Volume: calculated and measured

violarite (FeNi2S4) (Fd-3m). Calculations give 14.72 Å³/atom with SevenNet-l3i5 (machine-learned potential), 14.89 Å³/atom with PBE, 14.11 Å³/atom with PBEsol, 13.74 Å³/atom with LDA and 14.55 Å³/atom with optB86b-vdW. In the lab it is 15.14 Å³/atom (diffraction).

C30H16N9 (P-1). Calculations give 12.52 Å³/atom with BEEF-vdW, 11.13 Å³/atom with rVV10, 11.39 Å³/atom with HSE06+D3(BJ) and 11.14 Å³/atom with r2SCAN+D3(BJ). Experiment gives 11.43 Å³/atom (100 K, diffraction).

C6H14O2S2 (P-1). Calculations give 8.86 Å³/atom with r2SCAN+rVV10. Measurements give 9.92 Å³/atom (293 K, diffraction).

C6HF5O (Cc). Calculations give 11.04 Å³/atom with r2SCAN+D3(BJ), 10.12 Å³/atom with LDA, 11.13 Å³/atom with r2SCAN+D3(BJ)-ATM, 11.95 Å³/atom with PET-OMat-S+D3(BJ) (machine-learned potential) and 11.04 Å³/atom with rVV10. Experiment gives 12.02 Å³/atom (292 K, diffraction).